At the r2SCAN+rVV10 level, PbFe12O19 (lead hexaferrite) (P63/mmc, #194) shows a computed direct band gap of 1.19 eV.
According to AM05, monoclinic potassium chlorate has a unit-cell edge length a of 4.719 angstrom, a lattice constant b of 5.717 angstrom, a lattice constant c of 7.397 angstrom and a β angle of 110.52 deg. In experiments on KClO3 (P21/m), a = 4.657, b = 5.591, c = 7.099 Å (single crystal, single-crystal X-ray diffraction, on the paper's own axes).
At the r2SCAN+D4 level, Ca2Fe2O5 (dicalcium ferrite) (Pnma, #62) shows a site-resolved spin magnetic moment of Fe of 3.74 μ_B. Experiment gives it an ordered moment of 4.5 μB (for Fe, 4.2 K).
According to r²SCAN, Ce1 Ru2 Si2 (I4/mmm, #139) has a crystal cohesive energy of 6.13 eV atom⁻¹.
According to B3LYP, tetragonal silver gallium sulfide (on the r2SCAN structure) has a computed direct band gap of 2.51 eV. Experimentally, it has a band gap of 2.7 eV (300 K, thermal gap).
At the LAK level, Al3 F14 Na5 (P4/mnc, #128) shows a unit-cell edge length a of 6.922 angstrom and a lattice constant c of 10.280 angstrom. As measured, it has a = 7.02, c = 10.38 Å (K7_5).
At the r2SCAN+D4 level, hcp Mg (P63/mmc) shows an incompressibility of 40 GPa. In experiments on it, the bulk modulus is 35.4 GPa (hcp, polycrystal).
At the r2SCANh level, hexagonal lanthanum oxide shows a unit-cell edge length a of 3.929 angstrom and a lattice constant c of 6.123 angstrom. Experiment gives La2O3 (P-3m1) a = 3.94, c = 6.14 Å (D5_2 type).
According to B3LYP, S3 Ta1 Tl1 (Pnma, #62) has a unit-cell edge length a of 9.759 angstrom, a lattice constant b of 3.583 angstrom and a lattice constant c of 15.024 angstrom. In the lab, it shows a = 9.228, b = 3.503, c = 14.209 Å (diffraction, on the paper's own axes).
According to r2SCAN0, SrCu2O2 (I41/amd) (on the r2SCAN structure) has a computed direct band gap of 4.17 eV. Experiment gives it an optical gap of 3.3 eV (tetragonal, direct, approximate).
According to vdW-DF2, magnesium aluminate spinel has a speed of sound for longitudinal waves of 9.53 km s⁻¹, a transverse elastic wave velocity of 5.44 km s⁻¹ and a Debye temperature of 823 K. Experimentally, it has a longitudinal speed of sound of 9.776 km/s (spinel, single crystal, 298 K, Hill average from single-crystal elastic constants, ultrasonic pulse), a transverse speed of sound of 5.471 km/s (spinel, single crystal, 298 K, Hill average from single-crystal elastic constants, ultrasonic pulse) and a Debye temperature of 879 K (spinel, 298 K, from elastic constants, from room-temperature elastic data).
According to r²SCAN, β-iron monoboride has a ΔH_f of -0.25 eV atom⁻¹. In experiments on it, the formation enthalpy is -71.13 kJ/mol, or -0.3686 eV/atom (298 K).
At the GGA-PBEsol level, CrCl2 (chromium(II) chloride) (Pnnm, #58) shows a ΔH_f of -0.93 eV atom⁻¹. Experiment gives CrCl2 (Pnnm) a formation enthalpy of -94.5 kcal/mol (orthorhombic, 298 K).
According to r2SCANh, YIG garnet has a site-resolved spin magnetic moment of Fe of 3.97 μ_B. In the lab, Y3Fe5O12 (Ia-3d) shows an ordered moment of 3.75 μB (garnet, for Fe, octahedral (a) site, polarized neutron diffraction).
According to vdW-DF2, RbCoF3 (Pm-3m) (remark: the highest polar mode's) has a zone-centre transverse optical phonon frequency of 339 1/cm.
At the HSE06, corrected for spin-orbit coupling level, Ge1 Ir1 (Pnma, #62) shows a ΔH_f of -0.42 eV atom⁻¹. In experiments on Ge1 Ir1 (Pnma), the formation enthalpy is -66.2 kJ/mol (by direct synthesis calorimetry).